DFT results

* BiTi4NaO8 in R3m: DFT-PBE formation energy -2.41 eV per atom
* Sn2Ge2SSe3 in Pm, 1.5 GPa: r2SCAN+rVV10 calculated smallest direct gap 0.735 eV
* cubic perovskite IrSrO3: vdW-DF-C09 density of states within about 0.2 eV of the Fermi level 0.856 states/eV per atom
* Pb2RuNbO6 in P4/mcc: DFT-PBEsol (remark: doubtful: it includes the strain energy of another functional's geometry) energy relative to the I4/m order 15.76 meV/atom
* CdHgTe2 in P3m1, -1% biaxial strain in the (0001) plane: Stillinger-Weber (force field) energy relative to the unstrained cell 1.577 meV/atom, mean in-plane stress, positive in tension -0.760 GPa
* YSbGa4Al2N8 in I-4m2: PET-OMat-S (machine-learned potential) formation energy -0.54 eV per atom
* SnAu2Pd in F-43m: LDA (VWN) density of states within about 0.2 eV of the Fermi level 0.341 states/eV per atom, mean Fermi velocity 9.089 10⁵ m/s
* CuZr in Pm-3m, +3% biaxial strain in the (111) plane: DFT-r2SCAN density of states within about 0.2 eV of the Fermi level 1.449 states/eV per atom, mean Fermi velocity 2.756 10⁵ m/s, energy relative to the unstrained cell 16.21 meV/atom, mean in-plane stress, positive in tension 4.842 GPa
* TaNb3As2Bi2 in Pmm2: DFT-r2SCAN (remark: without LO-TO splitting) highest zone-center phonon 246 cm⁻¹
* SnCSi2O8 in C2: HSE06@PBE calculated smallest direct gap 4.757 eV
* ordered AlSe0.75S0.25 in P3m1: PBE+D3(BJ) density 3.287 g/cm³, mean distance to the nearest neighbour 2.420 Å, lattice constant a 3.687 Å, lattice constant c 16.18 Å, mean distance from the Al site to its 4 nearest neighbours 2.456 Å
* ordered Hf0.5Ti0.5O2 in P-3m1, using the HfSiO4 cell parameters: DFT-PBEsol electron effective mass 1.01 electron masses
* Al2GaInO6 in R3, (0001)-plane biaxial strain: -1.2%: DFT-PBEsol electron effective mass 0.32 electron masses
* PtZr3S8 in R-3m, (11-20)-plane biaxial strain: -2%: DFT-r2SCAN (remark: doubtful) electron effective mass 0.44 electron masses
* CaCO3 in Pnma: HSE06@PBE calculated smallest direct gap 7.025 eV
* ordered NiSe0.5S0.5 in P-6m2: DFT-PBEsol (remark: without LO-TO splitting) highest zone-center phonon 243 cm⁻¹
* MnCo2Fe3 in P-3m1: DFT-PBEsol volume 11.0 Å³ per atom
* Mn2CoPd in P4/mmm: DFT-PBE volume 13.5 Å³ per atom
* Pd3CoSi4 in Pm: DFT (LDA) (remark: doubtful: it includes the strain energy of another functional's geometry) formation energy -0.61 eV per atom
* NbScPb2O6 in P4/mmm, using the Ba2ScNbO6 cell parameters: DFT-r2SCAN calculated smallest direct gap 1.858 eV; vs experiment: unstrained NbScPb2O6 (alloy, Pm-3m): band gap = 3.2 eV (optical absorption edge)
* Cu3AsSe4 in I-42m, 6 GPa: DFT (LDA) volume 19.1 Å³ per atom
* NbSe2, freestanding sheet, uniaxially strained in-plane by +1.5%, normal to a shortest lattice vector: DFT-PBEsol density of states within about 0.2 eV of the Fermi level 0.908 states/eV per atom
* Al3CuCo2 in C2/m, (001)-plane biaxial strain: -1.2%: DFT-PBE calculated band gap 0.00 eV
* SnS2O6 in Pa-3: DFT-PBEsol calculated smallest direct gap 2.146 eV
* AlInPSb in Pmm2: PET-OMat-S (machine-learned potential) (remark: without LO-TO splitting) highest zone-center phonon 352 cm⁻¹
* rocksalt SnTe in Fm-3m, (001)-plane biaxial strain: +1.5%: DFT-HSE06 (remark: doubtful: the gap is so narrow that the bands may be crossed or inverted) calculated band gap 0.12 eV; vs experiment: unstrained SnTe (NaCl type, Fm-3m): band gap = 0.18 eV (300 K)
* NiFeGe2 in Pmc2_1: DFT-PBE volume 13.6 Å³ per atom
* TiCdSnTe4 in R3m: DFT-r2SCAN magnetic moment 0.06 μB per atom
* NiPt2RuSi2 in R-3m: PET-OMat-S (machine-learned potential) volume 15.3 Å³ per atom
* tetragonal perovskite HfSrO3: DFT-PBE static dielectric constant 38.9; vs experiment: HfSrO3 (Pnma): static permittivity = 28 (single crystal)
* L10 NiCo: vdW-DF-cx volume 10.5 Å³ per atom
* ordered Hg0.5Zn0.5S in Cm, +1.5% [010] uniaxial strain: DFT-r2SCAN hole mass (harmonic mean over directions) 0.315 m_e, energy relative to the unstrained cell 0.959 meV/atom, uniaxial stress, positive in tension 0.911 GPa